Computed values

FeSi-type ReSi by DFT (r2SCAN) → heat of formation -0.3 eV per atom [expt.: formation enthalpy = -52.7 kJ/mol, or -0.273 eV/atom (298 K)]
Rh7Si6Te8 (P21/c) by r2SCAN+rVV10 → D$_{calc}$ 7.79 g/cc, E$_{compound}$ − E$_{competing}$ phases 17 meV/atom, cohesive energy 4.82 eV per atom, DOS at the Fermi level 0.25 per eV per atom
PbAl2Te4 (I-42m) by HSE06+D3 → atomic volume 35 Å³/atom
Li7O2I3 (I4/mmm) by r2SCAN+D4 → magnetic moment per atom 0.0 μB per atom
Co$_{3}$As(1 1 1) (No. 221), no spin by DFT-PBE → surface energy σ 1.7 J/m²
Y$_{2}$NiGa (No. 38) by DFT (r2SCAN) → D$_{calc}$ 5.78 g/cc, E$_{compound}$ − E$_{competing}$ phases 55 meV/atom, cohesive energy 4.45 eV per atom, DOS at the Fermi level 0.76 per eV per atom
Br|Si3|H at −1.5% strain with 20×10¹² holes per cm² by our DFT code (LDA, charged gate) → Stark shift ΔE$_{g}$ 30 meV
Ba2Pd2Cd (Immm), (010) surface by DFT (r2SCAN) → surface energy σ 0.5 J/m²
4H-SiC with aluminum doping of 10^20.7 cm⁻³ for a growth temperature of 1900 °C and an anion share of 0.8 by VASP (PBEsol) → log₁₀ of the valence-band hole concentration in cm⁻³ 20.70, acceptor ionization energy E$_{A}$ 0.160 eV, log₁₀ of the charge carried by compensating defects in e per cm³ 17.93, supersaturation (μ − μ$_{sat}$) 0.264 eV
Cs$_{5}$GdO$_{4}$ (No. 61) by DFT (r2SCAN) → heat of formation -1.8 eV per atom
CdSb$_{2}$O$_{4}$(1 0 0) (No. 11) by band alignment in G0W0 (on r2SCAN's bands) → G₀W₀ ionization energy (IE) of the lowest-energy facet 6.05 eV, electron affinity χ at the G_0W_0 level 2.25 eV
Sr2ZnGe2OS6 (P-421m) by DFT (r2SCAN) → atomic volume 23 Å³/atom [expt.: volume = 22.92 Å³/atom (293 K, diffraction)]